With PET-MAD-S 1.6 (machine-learned potential), we obtain for ReMoO6 (P2_1/m, No. 11) a bulk modulus K of 177 GPa.
Calculations on Na3CuO2 (Ibam) with GGA-PBEsol yield a theoretical lowest direct bandgap of 1.325 eV.
With PBE+D3(BJ), we obtain for NbMoN2Br2 (P-6m2, No. 187) a N(E) within ~0.2 eV of E_F of 0.880 states/eV per atom.
With rev-vdW-DF2, we obtain for Zn3GeO4 (Cm, No. 8) (remark: doubtful: it relaxed to a cell whose proportions differ from the given one's by over 8%) an atomic volume of 12.5 Å³/atom.
With GGA-PBEsol, we obtain for InGaAlP3 (Cm) an ε(0) of 12.4.
As measured, RbI (Fm-3m) has a highest zone-centre phonon of 76 cm⁻¹ (film, far-infrared transmission). With GGA-PBE, we obtain for rocksalt rubidium iodide (remark: without LO-TO splitting) a highest-frequency Γ mode without LO–TO splitting of 65 cm⁻¹.
Calculations on Pb2ZrTiO6 (lead zirconate titanate 50/50) (Pmm2, No. 25) (+1% biaxial strain in the (100) plane) with GW (G0W0@PBE) yield a theoretical lowest direct bandgap of 3.790 eV.
When KCdCO3F (P-6m2) is measured, the volume is 14.44 Å³/atom (293 K, diffraction). With GGA-PBE, we obtain for KCdCO3F (P-6m2) an atomic volume of 14.6 Å³/atom.
Calculations on Ag2SeP (R-3m, No. 166) (at 7.5 GPa) with GGA-PBE yield an atomic volume of 18.1 Å³/atom.
Calculations on cubic barium dichloride (+1% uniaxial strain along [001]) with PBE+D3(BJ) yield an electron effective mass of 0.35 m0.
Calculations on MoSSe (P-6m2) with PBE+D3(BJ) yield a directionally averaged hole effective mass (harmonic mean) of 0.778 m0.
Experiment gives LiCl (NaCl structure, Fm-3m) at ambient pressure a band gap of 9.5 eV (approximate value). Calculations on wurtzite lithium chloride (at 3 GPa) with HSE06@PBE yield a theoretical band gap of 7.52 eV.
Calculations on WTaSi2 (P-6m2, No. 187) with GGA-PBE yield a theoretical band gap of 0.00 eV.
With r2SCAN+rVV10, we obtain for MnFeCo3Pt3 (Pmmm, No. 47) a N(E) within ~0.2 eV of E_F of 0.729 states/eV per atom, a spin polarization near the Fermi level of -37.27 % and a largest on-site spin moment of 3.398 Bohr magnetons.
Calculations on Cu2AgZn (Fm-3m) with GGA-PBE yield a calculated density of 8.863 g/cm^3, an average nearest-neighbor distance ⟨d_NN⟩ of 2.634 Å, a cell parameter a of 6.083 Å and an average distance from the Cu site to its 8 nearest neighbors of 2.634 Å.
Calculations on Li8CrO6 (P6_3cm, No. 185) with PBE+U yield a cell parameter a of 5.550 Å and a unit-cell parameter c of 10.81 Å.
Calculations on LaHO2 (P21/m) (-4.5% biaxial strain in the (001) plane) with GGA-PBEsol yield an atomic volume of 12.4 Å³/atom.
Measurements on VCoSi (Pnma) find a volume of 12.23 Å³/atom (293 K, diffraction). Calculations on VCoSi (F-43m, No. 216) with PET-OMat-S (machine-learned potential) yield an atomic volume of 13.3 Å³/atom.
When CdS (F-43m) is measured, the highest zone-centre phonon is 246 cm⁻¹ (film, 4.1 nm, 100 K, in situ resonant Raman). Calculations on hawleyite (cadmium monosulfide) (+2% uniaxial strain along [111], other dimensions held) with Stillinger-Weber (force field) (remark: without LO-TO splitting) yield a highest-frequency Γ mode without LO–TO splitting of 377 cm⁻¹.
In experiments on Fe (Im-3m), the volume is 11.78 Å³/atom (diffraction). With EAM (force field), we obtain for bcc Fe (Im-3m) an atomic volume of 11.8 Å³/atom.
As measured, unstrained Cs2HfI6 (Fm-3m) has a volume of 43.46 Å³/atom (diffraction). With r²SCAN, we obtain for vacancy-ordered double perovskite cesium hexaiodohafnate (+3% biaxial strain in the (110) plane) an atomic volume of 47.8 Å³/atom.
With PW91, we obtain for Zn4SSe3 (Pmm2, No. 25) a N(E) within ~0.2 eV of E_F of 0.144 states/eV per atom.
Calculations on Sr2CeWS6 (P4/mmm, No. 123) (at 4 GPa) with GGA-PBE yield a theoretical band gap of 0.00 eV.
With GGA-PBEsol, we obtain for RuS2 (ruthenium(IV) sulfide) (Pa-3, No. 205) (on the lattice of RuSe2) an electron effective mass of 0.41 m0.
Calculations on NiPdGeSi (Pm, No. 6) (+2% biaxial strain in the (100) plane) with GGA-PBEsol yield a cell parameter a of 5.351 Å, a lattice parameter b of 3.521 Å, a unit-cell parameter c of 6.034 Å, a calculated density of 7.765 g/cm^3, an average nearest-neighbor distance ⟨d_NN⟩ of 2.385 Å and a shortest Ni nearest-neighbour distance of 2.397 Å.
Calculations on ScTaO4 (scandium orthotantalate) (P2_1, No. 4) with MACE-MPA-0 (machine-learned potential) yield a polycrystalline shear modulus in the Voigt-Reuss-Hill approximation of 93.42 GPa, a Young's modulus (Voigt–Reuss–Hill average) of 243.1 GPa, a polycrystalline Poisson's ratio ν (Hill average) of 0.301, a v_L (polycrystal) of 6.765 km/s, an aggregate shear-wave velocity V_S of 3.611 km/s and a Debye temperature from elastic constants of 536.8 K.
Calculations on CaMgAsI (Pmm2) with PBE+SOC yield an atomic volume of 37.7 Å³/atom.
With rigid-ion Morse (force field), we obtain for ferroelectric orthorhombic zirconium(IV) oxide (+2.4% uniaxial strain along [001], other dimensions held) an energy relative to the unstrained structure of 9.861 meV per atom and a uniaxial tensile stress (negative in compression) of 11.40 GPa.
In the lab, TiO2 (rutile, P42/mnm) shows a density of 4.24 g/cm³. Calculations on TiO2 (titanium(IV) oxide) (P4_2/nmc, No. 137) with GGA-PBE yield a calculated density of 4.333 g/cm^3, an average nearest-neighbor distance ⟨d_NN⟩ of 1.895 Å, a cell parameter a of 3.394 Å, a unit-cell parameter c of 5.314 Å and an average distance from the Ti site to its 4 nearest neighbors of 1.895 Å.
Calculations on Pd4Pt2Si3 (Amm2, No. 38) with GGA-PBEsol yield a ΔE_f of -0.77 eV atom⁻¹.
With rSCAN, we obtain for Pb2SSe (R-3m, No. 166) a ΔE_f of -0.69 eV atom⁻¹.
With GGA-PBE, we obtain for Co3NiGe4 (R3, No. 146) (+0.8% biaxial strain in the (0001) plane) (remark: doubtful: the k-mesh, or the interpolation on it, may be too coarse) a N(E) within ~0.2 eV of E_F of 0.438 states/eV per atom.